Simulation summary

At the GGA-PBEsol level, tetragonal V$_{5}$Ru$_{4}$Co (P4/mmm) shows a ΔH$_{f}$ of -0.2 eV/atom.

At the rev-vdW-DF2 level, monoclinic Hf$_{2}$TiSe$_{6}$ (C2/m) shows a ΔH$_{f}$ of -1.3 eV/atom.

At the SCAN+rVV10 level, monoclinic NaAuCl$_{4}$ (C2/c) (remark: doubtful: it includes the strain energy of another functional's geometry) shows a ΔH$_{f}$ of -1.1 eV/atom.

According to GGA-PBEsol, rhombohedral Fe$_{2}$ZnSn$_{4}$ (R$\bar{3}$m) (remark: not the ground state) has a ΔH$_{f}$ of 0.1 eV/atom.

At the PET-MAD-S 1.6 (machine-learned potential) level, sulvanite-type copper tantalum sulfide shows a ΔH$_{f}$ of -0.7 eV/atom.

According to OFR2, hexagonal niobium(II) oxide (NbO) (P$\bar{6}$m2) has a ΔH$_{f}$ of -1.6 eV/atom. Experiment gives NbO (Pm-3m) a formation enthalpy of -419.7 kJ/mol, or -2.175 eV/atom (298 K, Kubaschewski thermochemical tables).

At the vdW-DF3-opt2 level, rhombohedral ZnBi$_{2}$Se$_{4}$ (R3m) (remark: doubtful: it includes the strain energy of another functional's geometry) shows a ΔH$_{f}$ of -0.3 eV/atom.

According to PET-OMat-S (machine-learned potential), monoclinic Fe$_{3}$Sn$_{4}$ (C2/m) has a ΔH$_{f}$ of 0.0 eV/atom.

At the MACE-MPA-0 (machine-learned potential) level, hexagonal zinc(II) sulfide (ZnS) (P6$_{3}$/mmc) (remark: doubtful: it relaxed to a cell whose proportions differ from the given one's by over 8%) shows a ΔH$_{f}$ of -0.6 eV/atom. Experimentally, ZnS (F-43m) has a formation enthalpy of -206.1 kJ/mol, or -1.068 eV/atom.

At the r²SCAN level, trigonal Ru$_{5}$Ni$_{2}$Si$_{2}$Ge$_{2}$ (P3m1) shows a ΔH$_{f}$ of -0.2 eV/atom.

According to PET-MAD-S 1.6 (machine-learned potential), hexagonal YZnIn (P6$_{3}$/mmc) has a ΔH$_{f}$ of -0.6 eV/atom.

According to rev-vdW-DF2, beta-vanadia has a ΔH$_{f}$ of -2.4 eV/atom. In the lab, V2O5 (Pmmn) shows a formation enthalpy of -1552 kJ/mol (298 K).

At the r²SCAN level, Nb3VO8F4 (Pmm2) shows a ΔH$_{f}$ of -3.0 eV/atom.

At the WC level, BeCd3Se2Te2 (Pmm2) (remark: doubtful: it includes the strain energy of another functional's geometry) shows a ΔH$_{f}$ of -0.4 eV/atom.

According to r2SCAN-L, K4PtP2 (R-3m) (remark: doubtful: it includes the strain energy of another functional's geometry) has a ΔH$_{f}$ of -0.5 eV/atom.

According to HSE, FeSbO4 (I41md) has a ΔH$_{f}$ of -1.6 eV/atom.

At the AM05 level, tetragonal ScTaRuIn (P4mm) shows a ΔH$_{f}$ of -0.3 eV/atom.

At the r²SCAN level, LaAg2AlPb (I4mm) (I4mm order with 50% unlike pairs) shows a ΔH$_{f}$ of -0.4 eV/atom.

According to GGA-PBEsol, orthorhombic Y$_{2}$Cu$_{2}$Ge (Cmmm) has a ΔH$_{f}$ of -0.5 eV/atom.

According to HSE, hexagonal Hf$_{2}$TeSe (P$\bar{6}$m2) (remark: doubtful: it includes the strain energy of another functional's geometry) has a ΔH$_{f}$ of -1.0 eV/atom.

At the GGA-PBEsol level, orthorhombic Co$_{2}$PtNi (Amm2) shows a ΔH$_{f}$ of -0.1 eV/atom.

According to revTPSS, orthorhombic Ge$_{4}$S$_{3}$Se (Pmm2) (remark: doubtful: it includes the strain energy of another functional's geometry) has a ΔH$_{f}$ of -0.3 eV/atom.

According to DFT-LDA, orthorhombic MgCoSn$_{2}$ (Cmcm) has a ΔH$_{f}$ of -0.1 eV/atom.

At the MS2 level, orthorhombic LiSr$_{2}$AgP$_{2}$ (Amm2) (remark: doubtful: it includes the strain energy of another functional's geometry) shows a ΔH$_{f}$ of -0.9 eV/atom.